Calculations on brucite (MDH) with r²SCAN0 yield a calculated minimum direct band gap of 7.62 eV.
Calculations on A15 Zr₃Au (#223) with revPBE yield a mean atomic volume of 21.4 Å3/atom. Experiment gives it a volume of 20.64 Å³/atom (diffraction).
With r²SCAN+D4, we obtain for xenotime holmium(III) phosphate a highest Γ-point phonon frequency including LO-TO splitting of 1194 cm-1.
With DFT (PBEsol), we obtain for BaHgSe₂ (#26) a calculated VBM–CBM gap of 0.83 eV. In experiments on it, the band gap is 1.56 eV (optical diffuse reflectance spectroscopy).